First-principles data

With r2SCAN+SOC, we obtain for LaIn₂N₃ [P3̄m1] (P3m1 ordered phase, 33% dissimilar pairs) a calculated E_g of 0.69 eV.
Calculations on ordered CeSn₀.₅Si₀.₅O₄ [I4̄m2] (biaxial ε_∥ = +1%, (110) plane) with SevenNet-0 (machine-learned potential) (remark: without LO-TO splitting) yield a highest phonon wavenumber at q = 0 (without LO–TO splitting) of 812 cm-1.
With PET-OMAD-S (machine-learned potential), we obtain for LaRu₃Si₂ [P6/mmm] (biaxial ε_∥ = +1.2%, (0001) plane) a volume per atom of 16.5 Å^3/atom. When unstrained LaRu3Si2 (P63/m) is measured, the volume is 16.55 Å³/atom (diffraction).
Calculations on AgCuAl₆ [P4/mmm] with PET-OMAD-S (machine-learned potential) yield a softest optical mode frequency at q = 0 (negative if unstable) of 74.89 cm-1.
Calculations on ordered Zr₀.₂₅Ti₀.₇₅O₂ [Cm] with DFT-PBE yield a volume per atom of 12.9 Å^3/atom.
Calculations on hexagonal-diamond germanium [P6₃/mmc] (applied [11̄00]–[0001] shear of +1.5%) with DFT (r2SCAN) (remark: doubtful: the gap is so narrow that the bands may be crossed or inverted) yield a calculated min. direct gap of 0.086 eV.
Calculations on CaSc₂Si₂O₈ [P3̄c1] with DFT-PBE yield an E_f of -3.12 eV atom⁻¹.
Calculations on CdMnTe2 [P-3m1] (-1% uniaxial strain along [0001]) with DFT (LDA) (remark: doubtful) yield a D(E) averaged from about 0.2 eV below to about 0.2 eV above E_F of 0.703 states/eV per atom.
With DFT-PBEsol, we obtain for Ti₂InN [P6₃/mmc] (under 9 GPa) a volume per atom of 13.3 Å^3/atom.
With DFT-PBEsol, we obtain for rhombohedral Sb [R-3m] (at 6 GPa) (remark: doubtful) a D(E) averaged from about 0.2 eV below to about 0.2 eV above E_F of 0.151 states/eV per atom.
Calculations on Mn₃Co₆Ga₂Ge [P3̄m1] (uniaxial strain ε = -3% along [112̄0]) with DFT-PBE yield a volume per atom of 11.6 Å^3/atom.
Calculations on MgPbO3 [Pnma] (at 5 GPa) with DFT-PBEsol yield a volume per atom of 11.8 Å^3/atom.
With DFT-PBEsol, we obtain for Na₄IrO₄ [I4/m] a net spin moment of 0.33 μB per atom.
With rev-vdW-DF2, we obtain for InBN2 [P-62m] a volume per atom of 12.5 Å^3/atom.
With DFT-PBEsol, we obtain for ordered Hf₀.₅Zr₀.₅N [P4/mmm] (uniaxial strain ε = +1% along [100]) a calculated E_g of 0.00 eV.
With DFT (r2SCAN), we obtain for ordered ZnS₀.₅Te₀.₅ [R3m] (uniaxial strain ε = +2.25% along [0001]) (remark: without LO-TO splitting) a highest phonon wavenumber at q = 0 (without LO–TO splitting) of 286 cm-1.
With DFT-PBE, we obtain for MnPtAs [P6̄2m] (ferromagnetic order) a net spin moment of 1.27 μB per atom.
Calculations on ordered AlP₀.₅Sb₀.₅ [P4̄m2] with DFT-PBEsol yield an E_f of -0.27 eV atom⁻¹.
Calculations on ordered Si₀.₁₂₅Ge₀.₈₇₅ [Pmm2] with DFT-PBE yield a volume per atom of 23.5 Å^3/atom.
With DFT-PBE, we obtain for a free-standing 2D crystal of ordered W₀.₅Mo₀.₅Te₂ a unit-cell edge length a of 3.567 angstrom, a b of 6.180 angstrom, a mean nearest-neighbor separation of 2.744 angstrom and a geometric thickness (center to center of the outermost atoms) of 3.631 angstrom.
With MS2, we obtain for a free-standing 2D crystal of ordered Mo₀.₇₅W₀.₂₅SSe (remark: doubtful: it includes the strain energy of another functional's geometry) an E_f of -0.76 eV atom⁻¹.
With SCAN, we obtain for WTiO4 [I-4m2] (remark: doubtful: it includes the strain energy of another functional's geometry) an E_f of -2.57 eV atom⁻¹.
Calculations on low quartz (silicon dioxide) (biaxial ε_∥ = -1.2%, (0001) plane) with DFT-PBEsol yield a lattice strain perpendicular to the (0001) planes of 0.211 %.
With hybrid DFT (HSE06), we obtain for Au₂BiScO₄ [P3̄m1] (biaxial ε_∥ = +1.5%, (0001) plane) a calculated E_g of 2.15 eV.
With hybrid DFT (HSE06), we obtain for ZrSnS₄ [P3̄m1] a calculated min. direct gap of 2.336 eV.
Calculations on Ge₅Si [Imm2] (+1.5% equibiaxial strain in (001), other strain components zero) with DFT (r2SCAN) (remark: without LO-TO splitting) yield a highest phonon wavenumber at q = 0 (without LO–TO splitting) of 381 cm-1.
Calculations on marcasite-type nickel diantimonide (biaxial ε_∥ = +0.8%, (010) plane) with DFT-PBEsol (remark: without LO-TO splitting) yield a highest phonon wavenumber at q = 0 (without LO–TO splitting) of 242 cm-1.
Calculations on Cd2STe [P3m1] (+2% biaxial strain in the (0001) plane) with DFT (LDA) yield a volume per atom of 29.4 Å^3/atom.
With DFT-PBEsol, we obtain for HfZr₂NbO₈ [Pmm2] (uniaxial strain ε = -1.5% along [100]) a strain energy per atom of 2.080 meV per atom and a uniaxial stress σ (positive in tension) of -4.063 GPa.
Calculations on Fe₅Pt₂Ni₃ [P2/m] (under 8 GPa) with DFT-PBEsol yield a net spin moment of 1.56 μB per atom.
Calculations on Ga₂AlNAs₂ [Imm2] with PET-OMat-S (machine-learned potential) (remark: without LO-TO splitting) yield a highest phonon wavenumber at q = 0 (without LO–TO splitting) of 449 cm-1.
With DFT (LDA), we obtain for Sn₃Sb [Pmmm] (remark: doubtful) a mean magnitude of the group velocity on the Fermi surface of 9.411 10⁵ m/s.